ordered SrIn0.75Al0.25 [#25] / DFT (PBEsol) / density of states within about 0.2 eV of the Fermi level 0.569 states/eV per atom
Hf2WSi2Ge [#65] / HLE17 / density of states within about 0.2 eV of the Fermi level 0.589 states/eV per atom
W3Co4Ag [#156] / r2SCAN meta-GGA / density of states within about 0.2 eV of the Fermi level 0.885 states/eV per atom / spin polarisation near the Fermi level -43.32 % / largest spin moment on one atom 1.955 μB
Ru6CoCu [#200] / r2SCAN meta-GGA / density of states within about 0.2 eV of the Fermi level 1.284 states/eV per atom / spin polarisation near the Fermi level 7.45 % / largest spin moment on one atom 1.887 μB
Mn3Ni5 [#65], uniaxial strain ∥ [010]: -2% / DFT (PBEsol) / density of states within about 0.2 eV of the Fermi level 0.878 states/eV per atom / spin polarisation near the Fermi level 17.89 % / largest spin moment on one atom 3.262 μB / energy relative to the unstrained cell 1.817 meV/atom / uniaxial stress, positive in tension -2.302 GPa
Ti5Al2C3 [#166] / MS-PBEl / density of states within about 0.2 eV of the Fermi level 0.321 states/eV per atom
FeCo3Si2 [#12] / r2SCAN meta-GGA / density of states within about 0.2 eV of the Fermi level 0.497 states/eV per atom / spin polarisation near the Fermi level -36.39 % / largest spin moment on one atom 2.907 μB
bcc tantalum metal / DFT-LDA / density of states within about 0.2 eV of the Fermi level 1.382 states/eV per atom / mean Fermi velocity 5.888 10⁵ m/s
ScPtCuAl [#216] / HSE12s / density of states within about 0.2 eV of the Fermi level 0.386 states/eV per atom / mean Fermi velocity 6.846 10⁵ m/s
SrPd2In [#166] / TASK / density of states within about 0.2 eV of the Fermi level 0.423 states/eV per atom
V4Mn5 [#139], sheared by +1.5% between the [001] and [100] axes / DFT (PBEsol) / density of states within about 0.2 eV of the Fermi level 0.973 states/eV per atom / energy relative to the unstrained cell 0.731 meV/atom / shear stress 1.368 GPa
MgLaCu [#12], at 2 GPa / r2SCAN meta-GGA / density of states within about 0.2 eV of the Fermi level 0.815 states/eV per atom
AlB2-type CrB2 [P6/mmm] / PBEsol+SOC / density of states within about 0.2 eV of the Fermi level 0.861 states/eV per atom / largest spin moment on one atom 0.651 μB / largest orbital moment on one atom, in size 0.014 μB; vs expt.: ordered moment 0.5 μB (for Cr, in a cycloidal order, by neutron scattering, on a very thin sample)
Ca2CuAgCoO2S2 [#119] / PBEsol+SOC / density of states within about 0.2 eV of the Fermi level 0.474 states/eV per atom / largest spin moment on one atom 1.616 μB / largest orbital moment on one atom, in size 0.081 μB
TiNiCo2 [P4/mmm] / DFT-LDA / density of states within about 0.2 eV of the Fermi level 1.194 states/eV per atom / mean Fermi velocity 2.143 10⁵ m/s / spin polarisation near the Fermi level -18.40 % / largest spin moment on one atom 0.581 μB
beta-uranium disilicide [#191], +2% isotropic strain within the (10-10) plane / WC / density of states within about 0.2 eV of the Fermi level 1.809 states/eV per atom / mean Fermi velocity 1.730 10⁵ m/s / spin polarisation near the Fermi level 44.86 % / largest spin moment on one atom 1.320 μB